Sc5InN6 [P2/m] was studied in optPBE-vdW, where its harmonic average of the effective mass of holes over crystal directions equals 0.451 m_0.
Al<sub>2</sub>Se<sub>3</sub> [I4<sub>1</sub>md] was studied in PBEsol, where its ω<sub>max</sub>(Γ) of the simulation cell equals 454.0 cm^-1.
Within r²SCAN, wurtzite BeSe [P63mc] is found to have a unit-cell parameter a of 3.643 Å, a c lattice constant of 6.011 Å, a density ρ of 4.229 g/cm^3, a mean NN distance of 2.236 Å and an average distance between Se and its 4 nearest neighbours of 2.239 Å. In the lab, BeSe (sphalerite, F-43m) shows a density of 4.315 g/cm³.
Ta<sub>4</sub>W<sub>5</sub> [P-3m1] was studied in PBEsol, where its volume per atom equals 16.4 Å³ per atom.
2H-ZnS (-2.4% strain along [11-20], no Poisson relaxation) was studied in optB88-vdW, where its theoretical E<sub>g</sub> (direct) equals 2.184 eV. As measured, unstrained ZnS (2H, P63mc) has a band gap of 3.91 eV (2 K, gap at Gamma).
BaSr<sub>2</sub>Zn [I4/mmm] was studied in PBEsol (remark: without LO-TO splitting), where its highest optical phonon frequency at Γ equals 110 cm^-1.
Within HSE06+BSE, ordered Mg<sub>0.75</sub>Zn<sub>0.25</sub>O [P4/nmm] ((001) biaxial strain, ε = -1.5%) is found to have a RI at 589 nm (incl. excitons) of 1.899.
Within HSE06, NiCu<sub>3</sub>Mg<sub>2</sub> [P-3m1] is found to have a softest optical mode frequency at q = 0 (negative if unstable) of 49.69 cm^-1.
Hg<sub>2</sub>Cu<sub>3</sub>S<sub>5</sub> [R3m] was studied in r2SCAN+D4, where its density of electronic states g(E) within roughly 0.2 eV on either side of the Fermi level equals 0.628 states/eV per atom.
NbAu<sub>2</sub> [P6/mmm] (at 4 gigapascals) was studied in LDA, where its volume per atom equals 16.2 Å³ per atom. In experiments on NbAu2 (P6/mmm) at ambient pressure, the volume is 16.69 Å³/atom (diffraction).
Within SevenNet-l3i5 (machine-learned potential), Rb<sub>2</sub>InLuS<sub>4</sub> [P2/m] is found to have a formation energy per atom of -1.35 eV/atom.
Within PBEsol, KLuSe<sub>2</sub> [P-3m1] is found to have a softest optical mode frequency at q = 0 (negative if unstable) of 79.84 cm^-1, a mean high-frequency relative permittivity of 5.738, a zero-frequency electronic refractive index (directional average) of 2.395 and a birefringence Δn (n<sub>e</sub> − n<sub>o</sub>) of -0.365.